Simulation summary

Compound  Symmetry  Case  Method  Remark  Result  experimental value
InGaSe2Te  R3m  on the lattice of BiGaSe2Te  r2SCAN+D3(BJ)  -  Fermi-level density of states 0.281 states/eV per atom  -
BaCaRuO4  I4mm  -3% biaxial strain in the (001) plane  CHGNet 0.3.0 (machine-learned potential)  -  E_strained − E_unstrained 12.17 meV atom⁻¹; mean in-plane stress σ∥ (positive = tensile) -4.801 GPa  -
ordered Ge₀.₅Si₀.₅C  P6̄m2  P-6m2 order with 50% unlike pairs  rev-vdW-DF2  -  cell volume per atom 14.6 Å^3/atom  -
C15 Laves phase BaPd₂  -  +0.8% biaxial strain in the (001) plane  PBE+rVV10L  -  calculated bandgap 0.00 eV  -
AlGaIn₂N₆Sc₂  Pm  -0.5% biaxial strain in the (010) plane  PET-MAD-S 1.6 (machine-learned potential)  -  cell volume per atom 10.8 Å^3/atom  -
ZnB2ZrO6  R-3  on the lattice of CdB2ZrO6  HSE06@PBE  -  calculated smallest valence-to-conduction band gap at the same k-point 5.754 eV  -
C₂VZr  P4/mmm  -  PBEsol  -  minimum optical phonon frequency ω_min at the Γ point (imaginary modes negative) 154.5 cm-1  -
AlGa₂N₄Sc  R3m  +1.6% biaxial strain in the (0001) plane  PBE  -  cell volume per atom 10.2 Å^3/atom  -
VOF3  P21/c  +1.5% biaxial strain in the (010) plane  PBE+D3(BJ)  -  lattice parameter a 4.924 Å; unit-cell edge length b 12.40 Å; unit-cell parameter c 4.862 Å; crystallographic density Dx 2.896 g/cm3; average nearest-neighbour interatomic distance 1.715 Å; shortest V–X distance (X in the first shell) 1.572 Å  VOF3 (P21/c): a = 5.569, b = 5.007, c = 9.341 Å (single crystal, single-crystal X-ray diffraction, on the paper's own axes); unstrained VOF3 (phase not stated): density 2.459 g/cm³ (293 K, pycnometry)
O₆Pb₂TiZr  R3m  +1.6% biaxial strain in the (0001) plane  rSCAN  doubtful: it includes the strain energy of another functional's geometry  E_strained − E_unstrained 3.577 meV atom⁻¹  -
AuCl₆Cs₂Sb  P4/mmm  -  PET-OMAD-S (machine-learned potential)  -  cell volume per atom 30.3 Å^3/atom  -
AgNaSe  P4/nmm  -0.75% biaxial strain in the (001) plane  MACE-MPA-0 (machine-learned potential)  -  E_strained − E_unstrained 0.419 meV atom⁻¹; mean in-plane stress σ∥ (positive = tensile) -0.412 GPa  -
PbSSeZn  P3m1  -  PBE  -  crystallographic density Dx 5.458 g/cm3; average nearest-neighbour interatomic distance 2.535 Å; lattice parameter a 4.126 Å; unit-cell parameter c 7.914 Å; mean Pb-site bond distance (CN = 4) 2.906 Å  -
Ge₃N₈SiSn₂  Pm  -  PET-MAD-S 1.6 (machine-learned potential)  without LO-TO splitting  highest-frequency Γ mode without LO–TO splitting 923 cm-1  -
C₅Ge₃Si₆Sn₂  P3m1  -  GFN1-xTB (tight binding)  -  cell volume per atom 15.4 Å^3/atom  -
Hf₂O₈TiZr  P2  +0.8% uniaxial strain along [001]  HSE06  -  calculated smallest valence-to-conduction band gap at the same k-point 4.532 eV  -
In2AlBi3  P3m1  -  r2SCAN  -  crystallographic density Dx 6.719 g/cm3; average nearest-neighbour interatomic distance 2.837 Å; lattice parameter a 4.685 Å; unit-cell parameter c 11.49 Å; mean Bi-site bond distance (CN = 4) 2.871 Å  -
ordered Hf₀.₅Zr₀.₅O₂  P4̄m2  -  revPBE  -  cell volume per atom 11.6 Å^3/atom  -
demicheleite-(Br) (BiBrS)  Pnma  -  PBE+D3(BJ)  -  cell volume per atom 26.8 Å^3/atom  volume 26.00 Å³/atom (diffraction)
BiSb₃Se₄Te₂  Pm  +1.5% biaxial strain in the (001) plane  PBE+D3(BJ)  -  cell volume per atom 28.7 Å^3/atom  -
C₇Nb₃Ta₄  R3̄m  -1.5% biaxial strain in the (0001) plane  PBE  -  average DOS within approximately ±0.4 eV of the Fermi level 0.326 states/eV per atom  -
ordered CrP₀.₅As₀.₅  Pmn2₁  -  LDA  -  net magnetization 0.31 μ_B/atom  -
CdS₂Te₂Zn₃  Amm2  Ima2 order  PET-MAD-S 1.6 (machine-learned potential)  -  ΔEf -0.71 eV atom⁻¹  -
CNTiW  R3m  -  PBEsol  -  average DOS within approximately ±0.2 eV of the Fermi level 0.335 states/eV per atom; mean magnitude of the group velocity on the Fermi surface 6.225 10⁵ m/s  -
Al₂Ga  P3̄m1  -2.4% biaxial strain in the (0001) plane  PET-OMat-S (machine-learned potential)  -  cell volume per atom 16.8 Å^3/atom  -
ordered WS₁.₅Se₀.₅  P3̄m1  -1.2% biaxial strain in the (0001) plane  GFN1-xTB (tight binding)  -  E_strained − E_unstrained 3.677 meV atom⁻¹; mean in-plane stress σ∥ (positive = tensile) -2.882 GPa  -
GeSbTe₄Y  -  ultrathin sheet  r2SCAN  doubtful  E_vac − E_CBM 5.46 eV  -
AgAuSb  P4/nmm  on the lattice of AuCuSb  vdW-DF2  -  average DOS within approximately ±0.2 eV of the Fermi level 0.290 states/eV per atom  -
LaLuGa2O6  P4/mmm  -  RPBE  doubtful: it includes the strain energy of another functional's geometry  ΔEf -2.20 eV atom⁻¹  -
GeSiO4  P312  -  HSE06@PBE  -  calculated bandgap 6.26 eV  -
HfPtSe2Te2  P2/m  -  TPSS  doubtful  average DOS within approximately ±0.2 eV of the Fermi level 0.259 states/eV per atom  -
fcc Ir  Fm-3m  at 12 GPa  MACE-MPA-0 (machine-learned potential)  -  cell volume per atom 14.0 Å^3/atom  Ir (Fm-3m) at ambient pressure: volume 14.15 Å³/atom (diffraction)